First-principles data

B4 MgO was studied in DFT (LDA), where its theoretical largest spacing between adjacent energy levels near the Fermi level equals 3.320 eV and its theoretical HOMO-LUMO energy gap ΔEHL equals 3.320 eV. In experiments on MgO (cubic, Fm-3m), the band gap is 7.5 eV. Within PBE+D3(BJ), SrCaH4 (space group Pmn21) is found to have a theoretical largest spacing between adjacent energy levels near the Fermi level of 2.960 eV and a theoretical HOMO-LUMO energy gap ΔEHL of 2.960 eV. Within DFT-r2SCAN, Ga_Si (site 1 of 2) in orthorhombic GeSi3O8 (space group Immm) (1 in 9) is found to have a theoretical largest spacing between adjacent energy levels near the Fermi level of 4.591 eV and a theoretical HOMO-LUMO energy gap ΔEHL of 0.000 eV. perovskite MnRbF3 was studied in TASK, where its theoretical largest spacing between adjacent energy levels near the Fermi level equals 5.543 eV and its theoretical HOMO-LUMO energy gap ΔEHL equals 5.543 eV. Within DFT-HSE06, Zr_Ti in rhombohedral TiSiC2 (space group R3m) (under -1% of biaxial strain in the (0001) plane (on the ordered crystal's own axes), 1 in 16) is found to have a theoretical largest spacing between adjacent energy levels near the Fermi level of 2.068 eV and a theoretical HOMO-LUMO energy gap ΔEHL of 2.068 eV. trigonal Ga2YN3 (space group P3m1) was studied in DFT-r2SCAN, where its theoretical largest spacing between adjacent energy levels near the Fermi level equals 1.717 eV and its theoretical HOMO-LUMO energy gap ΔEHL equals 1.717 eV. Within DFT-PBEsol, orthorhombic SiC (space group Imm2) (under +2.25% of biaxial strain in the (110) plane) is found to have a theoretical largest spacing between adjacent energy levels near the Fermi level of 1.093 eV and a theoretical HOMO-LUMO energy gap ΔEHL of 1.093 eV. Measurements on unstrained SiC (hexagonal, P63mc) find a band gap of 3.26 eV. Within DFT-HSE06, Cu substituting for Zr in HfZrO4 (space group Cmmm) (1 in 4) (remark: doubtful: a hybrid seldom loses a moment, so this one has probably kept a false state from its start) is found to have a theoretical largest spacing between adjacent energy levels near the Fermi level of 4.019 eV, a theoretical HOMO-LUMO energy gap ΔEHL of 0.000 eV, a total spin magnetic moment of the cell of 0.012 μ_B and a maximum local spin moment of 0.061 μ_B. Neutral V_Ge in rhombohedral Mg2GeSiO6 (space group R3) (40-atom cell) was studied in vdW-DF2, where its theoretical largest spacing between adjacent energy levels near the Fermi level equals 3.689 eV and its theoretical HOMO-LUMO energy gap ΔEHL equals 0.000 eV. Within TPSS, Te_Se in B3 BeSe (1 in 27) is found to have a theoretical largest spacing between adjacent energy levels near the Fermi level of 2.616 eV and a theoretical HOMO-LUMO energy gap ΔEHL of 2.616 eV. Measurements on undoped BeSe (F-43m) find a band gap of 4.0 eV. Within DFT-HSE06, Cd2Sn2GeO8 (space group P-1) is found to have a theoretical largest spacing between adjacent energy levels near the Fermi level of 2.342 eV and a theoretical HOMO-LUMO energy gap ΔEHL of 2.342 eV. Within HSE06@PBE, monoclinic K2SbNbO6 (space group Pm) is found to have a theoretical largest spacing between adjacent energy levels near the Fermi level of 2.326 eV and a theoretical HOMO-LUMO energy gap ΔEHL of 2.326 eV. Within HSE06@PBE, triclinic W4S5Se3 (space group P1) is found to have a theoretical largest spacing between adjacent energy levels near the Fermi level of 1.331 eV and a theoretical HOMO-LUMO energy gap ΔEHL of 1.331 eV. A neutral O vacancy (site 2 of 3) in Si2GeO6 (space group C2) (36-atom cell) was studied in HSE06@PBE, where its theoretical largest spacing between adjacent energy levels near the Fermi level equals 5.632 eV and its theoretical HOMO-LUMO energy gap ΔEHL equals 5.632 eV. A neutral Li interstitial in CdP2 (space group Pna21) (24-atom cell) was studied in PBE+D3(BJ) (remark: doubtful: the k-points may have missed a band edge, or a crossing of bands), where its theoretical largest spacing between adjacent energy levels near the Fermi level equals 1.382 eV and its theoretical HOMO-LUMO energy gap ΔEHL equals 0.000 eV. As measured, undoped CdP2 (P43212) has a band gap of 2.02 eV (single crystal, 293 K). Within DFT-PBEsol, a neutral O interstitial in α-Al2O3 (space group R-3c) (40-atom cell) is found to have a theoretical largest spacing between adjacent energy levels near the Fermi level of 4.731 eV and a theoretical HOMO-LUMO energy gap ΔEHL of 4.731 eV. Experimentally, undoped Al2O3 (corundum, R-3c) has a band gap of 9.1 eV (300 K, normal-incidence specular reflectance). Within DFT-PBEsol, Ga2AlAs3 (space group Cm) is found to have a theoretical largest spacing between adjacent energy levels near the Fermi level of 0.564 eV and a theoretical HOMO-LUMO energy gap ΔEHL of 0.564 eV. Within r²SCAN0, rhombohedral Al2NP (space group R3m) is found to have a theoretical largest spacing between adjacent energy levels near the Fermi level of 1.239 eV and a theoretical HOMO-LUMO energy gap ΔEHL of 1.239 eV. Sb_Se (site 1 of 2) in trigonal MoSeS (space group P-3m1) (8.33% Sb) was studied in DFT (LDA) (remark: doubtful: the moment doesn't fit the electron count, so bands are partly filled on this k-mesh), where its theoretical largest spacing between adjacent energy levels near the Fermi level equals 0.336 eV and its theoretical HOMO-LUMO energy gap ΔEHL equals 0.000 eV. When MoSeS (Janus 1H monolayer, P3m1) is measured, the optical gap is 1.75 eV (monolayer, 77 K, photoluminescence). Within PBE0@PBE, neutral V_O (site 2 of 4) in orthorhombic TaLaO4 (24-atom cell) is found to have a theoretical largest spacing between adjacent energy levels near the Fermi level of 3.628 eV and a theoretical HOMO-LUMO energy gap ΔEHL of 2.040 eV. orthorhombic GeSi2N4 (space group Imma) was studied in GFN1-xTB (tight binding), where its theoretical largest spacing between adjacent energy levels near the Fermi level equals 1.289 eV and its theoretical HOMO-LUMO energy gap ΔEHL equals 1.289 eV. Within PBEsol+D3(BJ), neutral Si_Ge in monoclinic GeSiO4 (space group P21) (24-atom cell) is found to have a theoretical largest spacing between adjacent energy levels near the Fermi level of 4.385 eV and a theoretical HOMO-LUMO energy gap ΔEHL of 4.385 eV. Within DFT-PBEsol, a neutral Te vacancy (next to 1 Hg and 3 Zn) in HgZn2SeTe2 (space group Cm) (under +4.5% of biaxial strain in the (10-10) plane (on the ordered crystal's own axes), 24-atom cell) is found to have a theoretical largest spacing between adjacent energy levels near the Fermi level of 0.454 eV and a theoretical HOMO-LUMO energy gap ΔEHL of 0.454 eV. Within DFT-PBEsol, In substituting for Ga (site 2 of 5) in Ga5AlN6 (space group Cm) (1 in 20) is found to have a theoretical largest spacing between adjacent energy levels near the Fermi level of 1.778 eV and a theoretical HOMO-LUMO energy gap ΔEHL of 1.778 eV. Cu substituting for Ag in rock-salt AgCl (space group Fm-3m) (1 in 16) was studied in DFT (LDA), where its theoretical largest spacing between adjacent energy levels near the Fermi level equals 0.281 eV and its theoretical HOMO-LUMO energy gap ΔEHL equals 0.281 eV. Experimentally, undoped AgCl (Fm-3m) has a band gap of 3.2 eV (298 K). Within DFT (LDA), t-Se is found to have a theoretical largest spacing between adjacent energy levels near the Fermi level of 0.777 eV and a theoretical HOMO-LUMO energy gap ΔEHL of 0.777 eV. Experimentally, it has a band gap of 1.85 eV. Within HSE06+D3(BJ), H_O in rock-salt ZnO (space group Fm-3m) (25% H) is found to have a theoretical largest spacing between adjacent energy levels near the Fermi level of 2.184 eV and a theoretical HOMO-LUMO energy gap ΔEHL of 0.000 eV. When undoped ZnO (P63mc) is measured, the band gap is 3.44 eV. Neutral V_C (5-fold site) in rhombohedral Al4C3 (28-atom cell) was studied in r²SCAN+D4, where its theoretical largest spacing between adjacent energy levels near the Fermi level equals 1.318 eV and its theoretical HOMO-LUMO energy gap ΔEHL equals 0.163 eV. In experiments on undoped Al4C3 (R-3m), the band gap is 2.0 eV (approximate value). Within HSE06@PBE, neutral Si_Ge (site 2 of 3) in monoclinic Si3Ge3N8 (space group Pm) (28-atom cell) is found to have a theoretical largest spacing between adjacent energy levels near the Fermi level of 4.584 eV and a theoretical HOMO-LUMO energy gap ΔEHL of 4.584 eV. A neutral O vacancy (site 1 of 2) in BaZrO3 (space group P4/mmm) (under +1.5% of biaxial strain in the (001) plane, 30-atom cell) was studied in DFT-HSE06, where its theoretical largest spacing between adjacent energy levels near the Fermi level equals 3.143 eV and its theoretical HOMO-LUMO energy gap ΔEHL equals 0.691 eV. Experiment gives undoped BaZrO3 (perovskite, Pm-3m) a band gap of 5.0 eV (powder, optical spectroscopy). Within SCAN, neutral V_O (site 1 of 4) in monoclinic NbTaY2O8 (space group C2) (24-atom cell) is found to have a theoretical largest spacing between adjacent energy levels near the Fermi level of 2.658 eV and a theoretical HOMO-LUMO energy gap ΔEHL of 1.196 eV. Within HSE06@PBE, a neutral Mg-on-Zn antisite in MgZn3O4 (space group Pm-3m) (32-atom cell) is found to have a theoretical largest spacing between adjacent energy levels near the Fermi level of 2.957 eV and a theoretical HOMO-LUMO energy gap ΔEHL of 2.957 eV. Measurements on Mg0.25Zn0.75O (alloy, wurtzite, P63mc) find a band gap of 3.8 eV (film, 300 K, optical absorption).